Simulation summary

* Re5B6 [P63/mmc, No. 194]: r2SCAN G 260 GPa, elastic modulus 630 GPa
* CoV2O4 [I41/amd, No. 141]: r2SCAN+U maximum atomic magnetic moment μ_max 2.47 μB, volume magnetization μ0M 0.16 T, energy of the lowest non-ferromagnetic order relative to the ferromagnetic state -55 meV per magnetic atom; vs experiment: CoV2O4 (spinel, Fd-3m): saturation moment per atom 0.19 μB (4.2 K); CoV2O4 (spinel, ferrimagnetic, Fd-3m): ordered moment 3.05 μB (for Co, 5 K, neutron diffraction)
* Y11AgTa4O28 [P2, No. 3]: r2SCANh mean atomic volume 13.2 Å^3/atom
* In2(NH2)S2F [C2/m, No. 12]: HSE06+D3 formation energy from the elements -0.83 eV/atom
* TmCu3I3Cl3 [P-31m, No. 162]: r2SCAN mean atomic volume 29.6 Å^3/atom
* BeAl2GeAs4 [I-42m, No. 121], (211) face: r2SCAN γ_surf 0.93 J/m^2
* Cu2Cd5GaS8 [P-42m, No. 111]: r2SCAN mass per unit volume 4.68 g/cm^3, energy relative to the most stable decomposition products 57 meV per atom, crystal binding energy relative to isolated atoms 3.14 eV/atom, density of states at the Fermi energy 0.37 per eV per atom
* Mn40Fe15Be [P1, No. 1]: r2SCAN G 54 GPa, elastic modulus 134 GPa
* RbTaO3 [Pm-3m]: r2SCAN (remark: with most of the surface rearranged) Wulff-averaged surface energy 0.75 J/m^2, fractional area of the dominant set of symmetry-equivalent faces on the Wulff polyhedron 65 %, Wulff shape flatness 1, particle elongation (Gibbs–Wulff construction) 1, sphericity (Wulff construction) 0.97, E_f of a 5 nm nanoparticle -2.755 eV/atom
* SnGe4Si3 [P-43m, No. 215]: HSE06 calculated energy gap 0.78 eV
* KIn3Cl4 [R3m]: r2SCAN+rVV10 formation energy from the elements -1.28 eV/atom
* Sr32RhSn16 [Im-3m, No. 229]: r2SCAN mean atomic volume 41.7 Å^3/atom
* Th2Au2In [P4/mbm, No. 127]: r2SCAN formation energy from the elements -0.72 eV/atom
* alpha-PbO2-type GeO2 [Pbcn, No. 60]: HSE06 calculated minimum direct band gap 3.98 eV, calculated band gap with SOC 3.98 eV; vs experiment: GeO2 (rutile, P42/mnm): band gap 4.68 eV (10 K, optical absorption), band gap 4.68 eV
* Bi12Se19 [C2/m, No. 12]: r2SCAN+rVV10 G 20 GPa, elastic modulus 51 GPa
* In3AlSb4 [P-43m]: HSE06 calculated energy gap 0.84 eV
* ScTeS [C2/m, No. 12]: r2SCAN total magnetic moment per atom 0.00 μB per atom
* Rb2BeO2 [P21/c]: r2SCAN calculated energy gap 3.14 eV
* MgHfGe3O9 [P-1, No. 2], (10-3) face: r2SCAN γ_surf 1.15 J/m^2
* SmPd2Al3 [P6/mmm, No. 191], (11-20) face: r2SCAN γ_surf 1.58 J/m^2
* Hf7Hg2H [I4/mmm, No. 139]: r2SCAN mean atomic volume 19.9 Å^3/atom
* LiYMo6S8 [P-1, No. 2]: r2SCAN+rVV10 mass per unit volume 5.54 g/cm^3, energy relative to the most stable decomposition products 26 meV per atom, crystal binding energy relative to isolated atoms 5.26 eV/atom
* FeTiO3 [P-1]: r2SCAN+U maximum atomic magnetic moment μ_max 3.42 μB, volume magnetization μ0M 0.00 T, energy of the lowest non-ferromagnetic order relative to the ferromagnetic state -3 meV per magnetic atom; vs experiment: FeTiO3 (R-3): ordered moment 4 μB (for Fe, approximate, neutron diffraction)
* MgSn2O3 [Pnma]: derived from HSE06, and from the study of doping limits (r2SCAN, against HSE06's band edges) energy difference between the n-type and p-type doping limits 1.32 eV